Computed values

Within DFT (PBEsol), a (101̄0) slab of Mo-Al compound MoAl₅ in P6₃22, #182 (12.8-Å-thick slab) is found to have an electronic density of states near the Fermi level (within about 0.2 eV) of 0.357 states/eV per atom.
A (100) slab of Se1 Te4 Zn5 in I4̄, #82 (14.2-Å-thick slab) was studied in DFT (PBEsol), where its surface energy equals 0.63 J m⁻².
Zn substituting for Au in AuBr in P42/ncm (under -1.6% of biaxial strain in the (001) plane, 1 in 16) was studied in PET-OMat-S+D3(BJ) (machine-learned potential), where its ΔE_sub equals -0.50 eV.
Within DFT (LDA), a sheet of CdZnCl4 is found to have an ionisation energy of 8.10 eV.
Within DFT (PBE), Hf1 Se1 Te1 in P3m1, #156 is found to have a calculated band gap of 0.00 eV.
A (0001) slab of hcp aluminium (4.7-Å-thick slab) was studied in DFT (PBE), where its work function equals 4.18 eV. Experiment gives Al (fcc, Fm-3m) a work function of 4.08 eV.
Mo1 S4 Te4 W3 in Pm, #6 was studied in rev-vdW-DF2, where its conduction-band effective mass equals 0.53 m_0.
Within DFT (PBEsol), a (110) slab of rubidium potassium chloride (RbKCl₂) in P4/mmm, #123 (6.3-Å-thick slab) is found to have an electron affinity χ of 1.11 eV.
The (110) surface of fluorite-type LaH2 in Fm-3m (9.9 Å film) was studied in revPBE+D3(BJ), where its work function equals 1.70 eV.
The (11-20) surface of Nb3CN2 in P-6m2 (6.0 Å film) was studied in DFT (PBE), where its work function equals 4.01 eV.
Within hybrid DFT (HSE06), a (112̄0) slab of aluminium nitride (AlN) (9.3-Å-thick slab) is found to have a calculated band gap of 4.24 eV. Experimentally, bulk AlN (2H, P63mc) has a band gap of 6.05 eV (direct).
The (111) surface of W in Im-3m (22.8 Å film) was studied in rVV10, where its work function equals 4.48 eV. Experimentally, it has a work function of 4.47 eV ((111) face).
Within PBE0@PBE, a (111) slab of antifluorite disodium telluride (16.4-Å-thick slab) is found to have a calculated band gap of 3.71 eV.
The point defect V_O[0] (site 2 of 8) in zinc indium aluminum oxide (Zn₂InAl₃O₈) in Cm, #8 (28-atom cell, μi = μi(pure element)) was studied in DFT (PBE), where its E_form equals 4.75 eV.
Within GFN1-xTB (tight binding), the point defect V_B[0] (site 2 of 5) in B5 Ga1 N5 P1 in P3m1, #156 (supercell of 48 atoms) (remark: doubtful: it relaxed to a cell whose proportions differ from the given one's by over 8%) is found to have an electronic density of states near the Fermi level (within about 0.4 eV) of 0.245 states/eV per atom.
A neutral N vacancy in Li2MnN2 in P-3m1 (45-atom cell) was studied in r2SCAN+rVV10, where its total magnetic moment per cell equals 27.98 Bohr magnetons and its max. atomic spin moment ms equals 3.265 Bohr magnetons.
Within DFT (r2SCAN), a (112̄0) slab of zirconium molybdenum nitride (Zr₃MoN₄) in P6̄m2, #187 (4.7-Å-thick slab) is found to have a work function of 3.72 eV.
Within LAK, zirconium vanadium tungsten silicide (ZrV₂W₃Si₃) in Amm2, #38 (remark: doubtful: it includes the strain energy of another functional's geometry) is found to have a ΔE_mix vs. P6̄2m ZrWSi and P6̄2m VWSi of 39.04 meV/atom.
ZrSiC2 in P3m1 was studied in SevenNet-l3i5 (machine-learned potential), where its C11 equals 263.1 GPa, its C12 equals 112.6 GPa, its C13 equals 95.02 GPa, its C33 equals 320.4 GPa and its C44 equals -1.55 GPa.
The (100) surface of HfTiGeSi3 in C2 (6.5 Å film) was studied in DFT (PBEsol), where its work function equals 4.18 eV.
Within DFT (LDA), a sheet of BN in P-6m2 (1 layer) is found to have an energy of cleavage of 0.16 J m⁻².
A 2D form of diantimony triselenide (Sb₂Se₃) was studied in PW91, where its electron affinity χ equals 4.42 eV.
magnesium zinc cadmium oxide (Mg₉ZnCd₂O₁₂) in C2/m, #12 was studied in PBE0@PBE, where its calculated band gap equals 4.73 eV.
The (110) surface of Si in C2/m (13.9 Å film, hydrogen-capped) was studied in DFT (PBEsol), where its slab thickness between the outermost non-H nuclei equals 13.27 Å and its smallest separation between two non-hydrogen atoms equals 2.318 Å.
Within DFT (PBE), lutetium aluminum oxide (LuAl₃O₆) in Cm, #8 is found to have a formation energy per atom of -3.11 eV/atom.
Within PET-OMat-S (machine-learned potential), iron nickel gallium nitride (FeNi₂GaN) in P4/mmm, #123 is found to have a ΔE_mix vs. Pm3̄m Fe₃GaN and Pm3̄m Ni₃GaN of -31.53 meV/atom.
rock-salt caesium hydride was studied in DFT (PBEsol), where its length of lattice vector a equals 6.254 Å, its crystal density equals 3.636 g/cm³, its average distance from each atom to its closest neighbor equals 3.127 Å and its average bond length from Cs to its 6 closest atoms equals 3.127 Å. Measurements on it find a = 6.38 Å (NaCl type (B1)) and a density of 3.42 g/cm³ (cubic, 298 K).
Within DFT (r2SCAN), a neutral Al vacancy (next to 3 Cu and 3 Ni) in CoNiCu2Al6 in P3m1 (30-atom cell, from the pure elements) is found to have an E_form of 2.38 eV.
A (110) slab of chalcopyrite MgSnAs₂ (6.5-Å-thick slab) was studied in DFT (PBE), where its electron affinity χ equals 4.59 eV.
Mg1 S2 Se1 Zn2 in I4̄m2, #119 was studied in DFT (PBE), where its length of lattice vector a equals 3.978 Å, its lattice constant c equals 16.85 Å, its crystal density equals 3.713 g/cm³, its average distance from each atom to its closest neighbor equals 2.409 Å and its min. internuclear distance equals 2.384 Å.
Within HSE03, graphite (carbon) in P6₃/mmc, #194 ((0001) biaxial strain, ε∥ = +3%) is found to have a calculated energy gap between occupied and unoccupied states of 0.000 eV.
Within DFT (PBEsol), Ge3 Si5 in Pmm2, #25 ((001) biaxial strain, ε∥ = +1.5%) (remark: doubtful: the k-points may have missed a band edge, or a crossing of bands) is found to have a calculated widest band gap in the vicinity of the Fermi level of 0.316 eV and a calculated energy gap between occupied and unoccupied states of 0.316 eV.